| compound | space group | system | method | remark | calculated band gap [eV] | experiment |
|---|---|---|---|---|---|---|
| Co2MnPd | P4mm | [110] axis strained uniaxially by +3% | DFT (PBE) | - | 0.00 | - |
| BiClCuSb | P3m1 | at a pressure of 2 GPa | HSE06 hybrid DFT | - | 0.71 | - |
| MoS3SeW | P3m1 | -2.25% (0001) biaxial strain, out-of-plane dimension fixed | WC | - | 0.72 | - |
| BiGa3Ge2S8 | C222 | - | r2SCAN meta-GGA | - | 0.00 | - |
| Cu2PdZr | P4/mmm | - | revTPSS | - | 0.00 | - |
| Ba2O4Sn | Pnma | at a pressure of 6 GPa | DFT-LDA | - | 2.96 | - |
| Mg2S3SeZn2 | P3m1 | - | HSE06+D3(BJ) | - | 3.24 | - |
| AlGa2Sb3 | Cm | Cm configuration | AM05 | - | 0.31 | - |
| rock-salt CdS | - | - | HSE06@PBE | - | 1.11 | CdS (hexagonal, P63mc): band gap 2.42 eV |
| AlIn3N4 | Cm | biaxial ε∥ = +0.75%, (001) plane | HSE06@PBE | - | 1.32 | - |
| AuCuCd2Si2 | F222 | - | vdW-DF | - | 0.00 | - |
| CN5Nb3Ta3 | Cm | biaxial ε∥ = -0.8%, (001) plane | DFT (PBE) | - | 0.00 | - |
| Zn2SbBr | P3m1 | on the lattice of Zn2AsBr | PBE+D3(BJ) | - | 0.00 | - |
| CaHf2O6Pb | P4/mmm | - | DFT (PBE) | - | 3.31 | - |
| rutile O2Sn | P4_2/mnm | - | HSE06 hybrid DFT | - | 2.42 | band gap 3.8 eV (rutile, powder, UV-vis-NIR diffuse reflectance) |
| alpha-F2HK | - | [110] axis strained uniaxially by +0.75% | DFT-LDA | - | 6.83 | - |
| AlNaSi | P4/nmm | biaxial ε∥ = +2.25%, (001) plane | DFT-LDA | - | 0.00 | unstrained AlNaSi (P4/nmm): band gap 0 eV (a metal, no gap) |
| Si3H | - | sheet, -1% biaxial strain in its plane | HSE06 hybrid DFT | - | 1.48 | - |
| β-GeTe | - | - | DFT (PBEsol) | - | 0.17 | GeTe (R3m): optical gap 0.8 eV (crystalline, approximate absorption edge, probably Burstein-shifted above the true gap) |
| InLaTe3 | P3m1 | - | B3PW91 | - | 1.43 | - |
| BaBiCrO6Sr | F-43m | - | DFT (PBE) | - | 0.00 | - |
| GeSi3 | P2/m | [100] axis strained uniaxially by -1% | HSE06@PBE | - | 0.72 | - |
| Mn6PdRu | P-6m2 | biaxial ε∥ = -0.75%, (0001) plane | DFT-LDA | - | 0.00 | - |
| AlFeO3 | R3c | - | DFT (PBEsol) | not the ground state | 0.19 | - |